Calculated properties

[r2SCAN meta-GGA] rhombohedral C2 Fe1 Na2 O6 (No. 148): net magnetization = 0.0 μB per atom
[WC] BiVO4 (P-4m2): average volume per atom = 12 Å³ per atom [measured: BiVO4 (Pbcn): volume = 13.44 Å³/atom (diffraction)]